DFT results

- YIrP in P-6m2: DFT (r2SCAN) volume 19 Å³/atom
- Sr₃MoS₆ in P2₁/c, #14: hybrid DFT (HSE06) calculated smallest direct gap 0.678 eV
- Co₆BSiGe in P6̄, #174, non-spin-polarized: WC density of states within about 0.2 eV of the Fermi level 1.574 states/eV per atom
- PtSi4 in Ccce: hybrid DFT (HSE06) density of states within about 0.2 eV of the Fermi level 0.059 states/eV per atom
- orthorhombic bismuth selenide in Pnma, #62, uniaxial [010] strain of -0.75%: hybrid DFT (HSE06) calculated band gap 1.5 eV; vs experiment: unstrained Bi2Se3 (phase not stated): band gap 0.3 eV (direct)
- ruthenium, uniaxial [112̄0] strain of +1.5%: hybrid DFT (HSE06) density of states within about 0.2 eV of the Fermi level 0.602 states/eV per atom, mean Fermi velocity 8.984 10⁵ m/s
- TiNb₃S₄Se₄ in P3m1, #156: DFT-LDA (remark: doubtful: it includes the strain energy of another functional's geometry) formation energy -1.1 eV/atom
- ordered CaSb₁.₅As₀.₅P in P1, #1: DFT (PBEsol) density of states within about 0.2 eV of the Fermi level 0.100 states/eV per atom
- CoSnTe in P2₁/c, #14: DFT-LDA (remark: doubtful: it includes the strain energy of another functional's geometry) formation energy -0.3 eV/atom
- SnH₂F₂ in C2/c, #15, at a pressure of 2 GPa: HSE06+D3 (remark: doubtful: it relaxed to a cell whose proportions differ from the given one's by over 8%) calculated band gap 6.3 eV
- Pb₃Ge₂Sn in I4̄m2, #119, -1.5% (001) biaxial strain: PET-MAD-S 1.6 (machine-learned potential) energy relative to the unstrained cell 2.693 meV/atom, mean in-plane stress, positive in tension -0.836 GPa
- LaCo₂ in Fd3̄m, #227, ferromagnetic configuration: DFT (PBEsol) calculated band gap 0.0 eV
- MgAg2SiSe4 in I-42m: mBEEF calculated smallest direct gap 1.506 eV
- ScZr₂Ag₃Al₃ in Amm2, #38: HISS+SOC calculated band gap 0.0 eV
- C₁₈H₁₂F₄ in P1̄, #2, uniaxial [010] strain of +2%: r2SCAN+D3(BJ) (remark: doubtful) mean electron effective mass 1.32 m_e
- ilmenite-type manganese metagermanate, -1% (0001) biaxial strain: rigid-ion Morse (force field) volume 10 Å³/atom; vs experiment: unstrained MnGeO3 (Pbca): volume 12.07 Å³/atom (diffraction)
- benzene chromium tricarbonyl in P2₁/m, #11, at a pressure of 2 GPa: DFT-LDA volume 9 Å³/atom; vs experiment: C9H6CrO3 (P21/m) at ambient pressure: volume 11.10 Å³/atom (100 K, diffraction)
- Cs₂CrClBr₅ in I4mm, #107, AFM stacking of FM (110) layers: r2SCAN+SOC (remark: doubtful: it includes the strain energy of another functional's geometry) energy relative to the ferromagnetic start 19.30 meV per Cr atom
- LiVRuSi in F4̄3m, #216, in the LiTaRuSi lattice: DFT (PBEsol) shear modulus (Hill average) 75.00 GPa, Young's modulus (Hill average) 186.9 GPa, elastic constant C11 186.5 GPa, elastic constant C12 90.63 GPa, elastic constant C44 101.3 GPa
- Sc₂Pd₄ZnIn in R3̄m, #166, -0.75% (112̄0) biaxial strain: DFT (PBEsol) density of states within about 0.2 eV of the Fermi level 0.537 states/eV per atom, energy relative to the unstrained cell 1.287 meV/atom, mean in-plane stress, positive in tension -1.675 GPa
- ordered MoBr₃.₅Cl₀.₅ in Cm, #8: PBE0-1/3 largest spin moment on one atom 0.793 μB
- Rb2ScSbSe4 in P2/m: DD-r2SCANH calculated band gap 2.0 eV
- Ba2FePbO6 in Fm-3m, at 12 GPa: DFT-LDA (remark: not the ground state) net magnetic moment 0.3 μB/atom
- Sr2HfZrSb4 in P2/m, on the lattice of Ca2HfZrSb4: DFT (PBEsol) density of states within about 0.2 eV of the Fermi level 0.207 states/eV per atom